* BiO3Sr (space group C2/c), tin substituting for bismuth (site 2 of 2), site fraction 1/8: hybrid DFT (HSE06) calculated largest eigenvalue gap in the neighborhood of the Fermi level 0.652 eV, calculated energy gap between occupied and unoccupied states 0.000 eV
* Ba3C3IrN3 (space group P63/m): r2SCAN+SOC V/N 21.5 A^3/atom
* C2HfTi3 (space group P63/mmc), neutral hydrogen interstitial, vs. pure elements, 48 atoms/cell: r2SCAN+SOC (remark: doubtful: it includes the strain energy of another functional's geometry) defect formation enthalpy ΔHf -0.73 eV
* CaCuMg (space group P4/nmm), (100) surface, thickness t = 16.9 Å: r2SCAN+D3(BJ) surface formation energy 1.00 J m⁻²
* NSSc4 (space group C2/m), (010) surface, thickness t = 5.0 Å: DFT (r2SCAN) surface formation energy 1.58 J m⁻²
* Y2Ga3Al3 (space group R-3m): MACE-MPA-0 (machine-learned potential) C44 46.92 GPa, ν (Hill average) 0.259, polycrystalline P-wave velocity 4.933 km/s, transverse acoustic velocity vT in polycrystalline form 2.815 km/s, ΘD (elastic) 346.0 K
* AsScZr2 (space group Cmcm), phosphorus substituting for arsenic, site fraction 1/6: DFT (r2SCAN) electronic DOS in a window of about ±0.4 eV centered on the Fermi energy 0.816 states/eV per atom
* BaCa3Sr2 (space group P4/mmm), neutral barium vacancy defect, 24-atom host supercell: DFT (r2SCAN) electronic DOS in a window of about ±0.4 eV centered on the Fermi energy 1.401 states/eV per atom
* N2SeTh2 (space group P-3m1), sulfur substituting for selenium, site fraction 1/6: DD-RSH-CAM calculated largest eigenvalue gap in the neighborhood of the Fermi level 2.595 eV, calculated energy gap between occupied and unoccupied states 2.595 eV
* Al5MnRu2 (space group I4/mmm): PET-OMat-S (machine-learned potential) V/N 13.8 A^3/atom
* AsClSe (space group P21/m), atomically thin sheet, 1-layer-thick film: HSE06+D3 calculated Eg (direct) 1.945 eV
* 4H-SnS2 (space group P63mc), Cr substituting for Sn, 1 in 8: hybrid DFT (HSE06) calculated largest eigenvalue gap in the neighborhood of the Fermi level 1.086 eV, calculated energy gap between occupied and unoccupied states 0.000 eV, largest on-site spin moment 2.971 Bohr magnetons; vs observed: undoped SnS2 (4-layer polytype, P63mc): band gap 2.22 eV (optical absorption)
* AsP2Rb2 (space group Fmmm), neutral arsenic vacancy defect, 30-atom host supercell: DFT (LDA) (remark: doubtful: the moment doesn't fit the electron count, so bands are partly filled on this k-mesh) total spin magnetic moment of the cell 0.558 Bohr magnetons, largest on-site spin moment 0.059 Bohr magnetons
* Y2Sc3 (space group I4/mmm), (110) surface, 7.1 Å film: DFT (r2SCAN) (remark: doubtful: it includes the strain energy of another functional's geometry) surface formation energy 1.12 J m⁻²
* Mn3B4 (space group Immm): N12 (remark: doubtful: it includes the strain energy of another functional's geometry) formation energy from the elements -0.61 eV/atom; vs observed: formation enthalpy -236.4 kJ/mol (orthorhombic, 298 K)
* AlC2Hf4Te (space group P-6m2): DFT (r2SCAN) formation energy from the elements -0.84 eV/atom
* In3P2As (space group Pmn21), (100) surface, 10.5 Å film: r2SCAN+D4+SOC (remark: doubtful: it includes the strain energy of another functional's geometry) surface formation energy 0.76 J m⁻²
* BaO8V3 (space group P21/m): r2SCANh (remark: doubtful) calculated largest eigenvalue gap in the neighborhood of the Fermi level 2.167 eV
* MoTa3 (space group C2/m), (100) surface, thickness t = 13.8 Å: DFT (r2SCAN) electronic DOS in a window of about ±0.2 eV centered on the Fermi energy 1.065 states/eV per atom
* Hf3Se3Te5Zr (space group P3m1): HSEsol electronic DOS in a window of about ±0.4 eV centered on the Fermi energy 0.112 states/eV per atom
* CaLi5SnZn5 (space group Cm): DFT (PBEsol) average distance between Ca and its 14 nearest neighbours 3.112 Å, average distance between Li and its 14 nearest neighbours 2.988 Å
* MgScY2 (space group P4/mmm): HSE12 electronic DOS in a window of about ±0.2 eV centered on the Fermi energy 0.783 states/eV per atom, average band velocity magnitude at EF 3.567 10⁵ m/s
* BaSi (space group Pnma), (010) surface, thickness t = 6.1 Å: MVS work function φ 2.56 eV
* MnPb2 (space group I4/mcm): TASK (remark: not the ground state) electronic DOS in a window of about ±0.4 eV centered on the Fermi energy 0.490 states/eV per atom, DOS spin polarization near EF -33.12 %, largest on-site spin moment 4.114 Bohr magnetons
* AgIn5La (space group P4/mmm), neutral antisite lanthanum on the silver sublattice, 28-atom host supercell: vdW-DF-cx electronic DOS in a window of about ±0.4 eV centered on the Fermi energy 0.511 states/eV per atom
* VPO5, neutral V-on-P antisite in a sheet, 28-atom cell: r2SCAN+D3(BJ) CBM depth below vacuum 6.11 eV
* Au3Mg2Ti (space group P4/mmm): PBEsol+DMFT maximum PM-phase persistent d-shell moment 0.647 Bohr magnetons, largest instantaneous d-shell magnetic moment 1.750 Bohr magnetons, ratio of the quasiparticle effective mass to the band mass 1.520
* Ga3PAs2 (space group Pm), neutral Ga-on-As antisite (site 2 of 4), 24-atom cell, from the pure elements: PBEsol+D3(BJ) (remark: doubtful) defect formation enthalpy ΔHf 1.72 eV
* Al3Ir (space group P63/mmc), cadmium substituting for iridium, 25% Cd-doped: DFT (r2SCAN) lattice constant a 4.231 Å, c lattice constant 8.756 Å, relative change in volume per atom 11.00 %
* BiSb3Se6 (space group P21/m): HISS+SOC calculated Eg (direct) 0.932 eV
* LaPSY (space group R3m): r2SCAN+D3(BJ)+SOC (remark: doubtful: it includes the strain energy of another functional's geometry) formation energy from the elements -2.23 eV/atom
* HfZr3Se4H8 (space group R3m): AM05 (remark: doubtful: the gap is so narrow that the bands may be crossed or inverted) calculated energy band gap 0.12 eV